Crystal; Symmetry; Case; Functional; Remark; Result; experiment
Pt7Te; Fm-3m; -; PET-MAD-S 1.6 (machine-learned potential); -; formation energy 0.03 eV per atom; -
MgFePt2; P4/mmm; biaxial ε∥ = -0.5%, (001) plane; DFT-PBEsol; -; lowest optical phonon at the zone centre (negative if imaginary) 83.61 cm⁻¹; -
PbF3; Fm-3m; in the unit cell of SnF3; hybrid DFT (HSE06); -; theoretical smallest direct gap 3.303 eV; -
Ag2CuGaF6; C2/m; -; r2SCAN+SOC; -; electron effective mass 0.89 electron masses; -
ZrIrPtZn; I-4m2; -; HSE12s+SOC; -; volume 15.8 Å³ per atom; -
ordered PdIn0.5Ga0.5; P4/mmm; -; N12; -; volume 15.9 Å³ per atom; -
AcTlTe2; R-3m; -; hybrid DFT (HSE06); -; theoretical band gap 1.86 eV; -
AuCdAs; P3m1; -; DFT-PBEsol; -; "density of states within about 0.2 eV of the Fermi level 0.411 states/eV per atom; mean Fermi velocity 8.323 10⁵ m/s; elastic constant C11 86.38 GPa; elastic constant C12 76.37 GPa; elastic constant C13 65.36 GPa; elastic constant C33 74.41 GPa"; -
LuNi2Si2; I4/mmm; +2% [100] uniaxial strain; PET-OMat-S (machine-learned potential); -; volume 14.6 Å³ per atom; -
GaAl3SeTe5; Pm; -; r2SCAN+rVV10; -; lowest optical phonon at the zone centre (negative if imaginary) 19.88 cm⁻¹; -
Ba2MgCdZn2Se6; C2/m; -; PET-OMat-S (machine-learned potential); -; formation energy -1.18 eV per atom; -
RhCu4Al3; P3m1; -; WC; -; theoretical band gap 0.00 eV; -
LiYCl4; C2/m; +2% uniaxial strain along [010], other dimensions held; rVV10; without LO-TO splitting; highest zone-center phonon 297 cm⁻¹; -
La2ZnCd3; P-6m2; -; DFT-PBEsol; -; formation energy -0.35 eV per atom; -
SrMg3O4; Pm-3m; -; vdW-DF-C09; -; volume 12.1 Å³ per atom; -
CdHg5S2Se4; P1; -; PET-MAD-S 1.6 (machine-learned potential); without LO-TO splitting; highest zone-center phonon 257 cm⁻¹; -
InGaSTe2; Cc; -; DFT (r2SCAN); -; volume 31.9 Å³ per atom; -
BaMg2O3; Immm; P = 4 GPa; DFT-PBEsol; -; "lowest optical phonon at the zone centre (negative if imaginary) 115.5 cm⁻¹; mean electronic relative permittivity 3.877; long-wavelength refractive index (mean over directions) 1.969"; -
CdBr2; P3m1; -; HSE06+D3(BJ); -; volume 28.0 Å³ per atom; -
RbTaF6; Fm-3m; +2% [111] uniaxial strain; vdW-DF-C09; -; volume 24.3 Å³ per atom; -
BaZnGa2Si; I-4m2; -; SevenNet-0 (machine-learned potential); without LO-TO splitting; highest zone-center phonon 173 cm⁻¹; -
MgNaAgSnS4; I-4; -; DFT-PBEsol; -; "mean electronic relative permittivity 5.644; long-wavelength refractive index (mean over directions) 2.376"; -
Ba2AlNbO6; Fm-3m; +2.4% [111] uniaxial strain; DSH; -; theoretical band gap 5.48 eV; -
delafossite LaCuO2; -; biaxial ε∥ = -1.2%, (0001) plane; r2SCAN+D3(BJ)-ATM+SOC; -; volume 17.7 Å³ per atom; unstrained LaCuO2 (R-3m): volume 18.10 Å³/atom (diffraction)
Zn3Se2Te; Pmm2; -; Stillinger-Weber (force field); -; lowest optical phonon at the zone centre (negative if imaginary) 53.96 cm⁻¹; -
Ga3Al2AsBi4; Imm2; -; DFT (r2SCAN); -; "density 6.479 g/cm³; mean distance to the nearest neighbour 2.676 Å; lattice constant a 4.394 Å; lattice constant b 4.404 Å; lattice constant c 31.10 Å; mean distance from the Bi site to its 4 nearest neighbours 2.729 Å"; -
TiNiCuAl; F-43m; biaxial ε∥ = +0.5%, (001) plane; r2SCAN+rVV10; -; "density of states within about 0.2 eV of the Fermi level 0.479 states/eV per atom; mean Fermi velocity 3.292 10⁵ m/s; energy relative to the unstrained cell 0.369 meV/atom; mean in-plane stress, positive in tension 0.899 GPa"; -
CuSnBi; P63mc; P = 2 GPa; DFT (r2SCAN); without LO-TO splitting; highest zone-center phonon 178 cm⁻¹; -
Cd4Cu4As3P; I4mm; -; DFT (r2SCAN); -; formation energy -0.04 eV per atom; -
KScSTe; R3m; -; r2SCAN+D3(BJ)-ATM; -; "mean electronic relative permittivity 6.578; long-wavelength refractive index (mean over directions) 2.565"; -
Rh2Ni3; Immm; -1% biaxial strain in the (100) plane; hybrid DFT (HSE06); -; volume 12.4 Å³ per atom; -
ZnGa2Se3S; Cm; -; hybrid DFT (HSE06); -; formation energy -0.79 eV per atom; -